DFT results

* intermetallic Cs₂PtBi₂ in Cmcm, on the lattice of Cs2PtSb2: PBEsol isotropic shear modulus μ (Hill approximation) 7.92 GPa, modulus of elasticity (Hill average) 20.77 GPa, ν_H 0.312, longitudinal wave speed c_L in a polycrystal 1.943 km/s, polycrystalline shear wave velocity 1.015 km/s
* intermetallic Ti₃Ni₄ in I4/mmm, on the lattice of Ti3Pd4: EAM (force field) isotropic shear modulus μ (Hill approximation) 20.68 GPa, modulus of elasticity (Hill average) 56.44 GPa, single-crystal elastic constant C11 74.72 GPa, single-crystal elastic constant C12 63.98 GPa, single-crystal elastic constant C13 65.80 GPa, single-crystal elastic constant C33 90.73 GPa
* strontium gallium arsenide (SrGa₂As₂) in P6₃/mmc, on the lattice of SrGa2P2: PET-OMat-S (machine-learned potential) isotropic shear modulus μ (Hill approximation) 41.51 GPa, modulus of elasticity (Hill average) 105.2 GPa, single-crystal elastic constant C11 131.6 GPa, single-crystal elastic constant C12 49.75 GPa, single-crystal elastic constant C13 48.09 GPa, single-crystal elastic constant C33 125.2 GPa
* zirconium cobalt nickel silicide (Zr₂Co₃NiSi₄) in P4̄m2: PBEsol isotropic shear modulus μ (Hill approximation) 106.4 GPa, modulus of elasticity (Hill average) 269.1 GPa, single-crystal elastic constant C11 299.5 GPa, single-crystal elastic constant C12 108.5 GPa, single-crystal elastic constant C13 142.5 GPa, single-crystal elastic constant C33 333.5 GPa
* B2 NiAl in Pm-3m: CHGNet 0.3.0 (machine-learned potential) isotropic shear modulus μ (Hill approximation) 23.18 GPa, modulus of elasticity (Hill average) 66.33 GPa, single-crystal elastic constant C11 164.1 GPa, single-crystal elastic constant C12 154.6 GPa, single-crystal elastic constant C13 154.8 GPa, single-crystal elastic constant C33 180.7 GPa; vs measured: shear modulus 71.5 GPa (B2, 298 K), Young's modulus 184 GPa (293 K), C11 212 GPa (B2, single crystal, 298 K), C12 143.2 GPa (single crystal)
* lutetium chromium aluminum oxide (LuCr₂AlO₆) in R3: HSEsol isotropic shear modulus μ (Hill approximation) 111.2 GPa, modulus of elasticity (Hill average) 287.0 GPa, single-crystal elastic constant C11 390.7 GPa, single-crystal elastic constant C12 184.0 GPa, single-crystal elastic constant C13 149.8 GPa, single-crystal elastic constant C33 320.9 GPa
* In4GaP2As3 in Cm: PET-OMAD-S (machine-learned potential) isotropic shear modulus μ (Hill approximation) 28.25 GPa, modulus of elasticity (Hill average) 73.16 GPa, ν_H 0.295, estimated Vickers hardness (empirical correlation) 4.266 GPa, longitudinal wave speed c_L in a polycrystal 4.307 km/s, polycrystalline shear wave velocity 2.323 km/s
* B1 lanthanum nitride: CHGNet 0.3.0 (machine-learned potential) isotropic shear modulus μ (Hill approximation) 35.56 GPa, modulus of elasticity (Hill average) 98.69 GPa, single-crystal elastic constant C11 173.6 GPa, single-crystal elastic constant C12 132.5 GPa, single-crystal elastic constant C44 51.32 GPa, ν_H 0.388
* V3CrC4 in P4/mmm: GFN1-xTB (tight binding) isotropic shear modulus μ (Hill approximation) 115.1 GPa, modulus of elasticity (Hill average) 299.5 GPa, single-crystal elastic constant C11 388.6 GPa, single-crystal elastic constant C12 233.0 GPa, single-crystal elastic constant C13 138.3 GPa, single-crystal elastic constant C33 468.8 GPa
* potassium tantalum nitride (KTaN₂) in Fd3̄m: PBEsol isotropic shear modulus μ (Hill approximation) 25.19 GPa, modulus of elasticity (Hill average) 70.00 GPa, single-crystal elastic constant C11 123.8 GPa, single-crystal elastic constant C12 96.26 GPa, single-crystal elastic constant C44 37.73 GPa
* Ba₅As₂OTe in P4/mmm, on the lattice of Ba5Sb2OTe: r2SCAN isotropic shear modulus μ (Hill approximation) 18.72 GPa, modulus of elasticity (Hill average) 45.57 GPa, single-crystal elastic constant C11 61.72 GPa, single-crystal elastic constant C12 11.00 GPa, single-crystal elastic constant C13 13.31 GPa
* Hf₂Ir₂Co₂InSn in P4̄m2: PET-OMat-S (machine-learned potential) isotropic shear modulus μ (Hill approximation) 55.78 GPa, modulus of elasticity (Hill average) 149.3 GPa, single-crystal elastic constant C11 257.2 GPa, single-crystal elastic constant C12 100.1 GPa, single-crystal elastic constant C13 120.7 GPa, single-crystal elastic constant C33 191.3 GPa
* sodium calcium lutetium fluoride (NaCaLuF₆) in P3: PET-MAD-S 1.6 (machine-learned potential) isotropic shear modulus μ (Hill approximation) 48.45 GPa, modulus of elasticity (Hill average) 122.5 GPa, single-crystal elastic constant C11 146.5 GPa, single-crystal elastic constant C12 53.32 GPa, single-crystal elastic constant C13 58.17 GPa, single-crystal elastic constant C33 147.5 GPa
* Mg₂Zn₂S₃Te in R3m: SevenNet-l3i5 (machine-learned potential) isotropic shear modulus μ (Hill approximation) 15.87 GPa, modulus of elasticity (Hill average) 43.12 GPa, single-crystal elastic constant C11 75.38 GPa, single-crystal elastic constant C12 38.42 GPa, single-crystal elastic constant C13 34.34 GPa, single-crystal elastic constant C33 93.69 GPa
* niobium oxide arsenate (NbAsO₅) in P4/nmm: PET-MAD-S 1.6 (machine-learned potential) isotropic shear modulus μ (Hill approximation) 53.80 GPa, modulus of elasticity (Hill average) 135.8 GPa, single-crystal elastic constant C11 253.5 GPa, single-crystal elastic constant C12 53.89 GPa, single-crystal elastic constant C13 54.40 GPa, single-crystal elastic constant C33 101.2 GPa
* intermetallic CaTl₂Bi₂ in P6₃/mmc: MACE-MPA-0 (machine-learned potential) isotropic shear modulus μ (Hill approximation) 6.11 GPa, modulus of elasticity (Hill average) 16.67 GPa, single-crystal elastic constant C11 29.67 GPa, single-crystal elastic constant C12 13.13 GPa, single-crystal elastic constant C13 16.58 GPa, single-crystal elastic constant C33 32.26 GPa